First-principles data

According to DFT-PBEsol, BaCoLa$_{2}$ (space group R3m, no. 160) (remark: without LO-TO splitting) has a highest optical phonon frequency at Γ of 151 cm^-1. At the PET-OMAD-S (machine-learned potential) level, SnGeBi2Se5 (space group Cm) (remark: without LO-TO splitting) shows a highest optical phonon frequency at Γ of 169 cm^-1. At the MACE-MPA-0 (machine-learned potential) level, AuRu$_{2}$Sc$_{3}$ (space group P4/mmm, no. 123) (remark: without LO-TO splitting) shows a highest optical phonon frequency at Γ of 289 cm^-1. At the rVV10 level, MnNiS4 (space group C2/m) (remark: without LO-TO splitting) shows a highest optical phonon frequency at Γ of 330 cm^-1. At the DFT-PBEsol level, Co$_{4}$Hf$_{5}$Zn (space group P4/mmm, no. 123) (remark: without LO-TO splitting) shows a highest optical phonon frequency at Γ of 187 cm^-1. According to DFT-PBEsol, CdGaSbSe (space group R3m) (remark: without LO-TO splitting) has a highest optical phonon frequency at Γ of 222 cm^-1. At the PET-OMat-S (machine-learned potential) level, MgPb$_{3}$S$_{2}$Se$_{2}$ (space group R$\bar{3}$m, no. 166) (remark: without LO-TO splitting) shows a highest optical phonon frequency at Γ of 243 cm^-1. According to PET-MAD-S 1.6 (machine-learned potential), TiTa2Ge2 (space group P4/mbm) (remark: without LO-TO splitting) has a highest optical phonon frequency at Γ of 320 cm^-1. At the PET-OMat-S (machine-learned potential) level, CuTiW (space group P4/nmm, no. 129) (remark: without LO-TO splitting) shows a highest optical phonon frequency at Γ of 280 cm^-1. According to MACE-MPA-0 (machine-learned potential), LiMoOsAl (space group F-43m) (remark: without LO-TO splitting) has a highest optical phonon frequency at Γ of 456 cm^-1. At the MACE-MPA-0 (machine-learned potential) level, CaGeO$_{6}$Se (space group P312, no. 149) (remark: without LO-TO splitting) shows a highest optical phonon frequency at Γ of 679 cm^-1. In the lab, Pb0.8Sn0.2Se (alloy, Fm-3m) shows a highest zone-centre phonon of 49 cm⁻¹ (film, 300 K, infrared reflectance). According to PET-OMat-S (machine-learned potential), Pb4SnSe5 (space group Immm) (remark: without LO-TO splitting) has a highest optical phonon frequency at Γ of 140 cm^-1. According to DFT-PBEsol, Ba2HgSbBi (space group Cmc21) (remark: without LO-TO splitting) has a highest optical phonon frequency at Γ of 117 cm^-1. According to MACE-MPA-0 (machine-learned potential), MgNi$_{2}$Si$_{2}$ (space group I4/mmm, no. 139) (remark: without LO-TO splitting) has a highest optical phonon frequency at Γ of 433 cm^-1. At the MACE-MPA-0 (machine-learned potential) level, TaNbPd (space group P4/nmm) (remark: without LO-TO splitting) shows a highest optical phonon frequency at Γ of 218 cm^-1. According to DFT-PBEsol, CrMoW (space group P3m1, no. 156) (remark: without LO-TO splitting) has a highest optical phonon frequency at Γ of 279 cm^-1.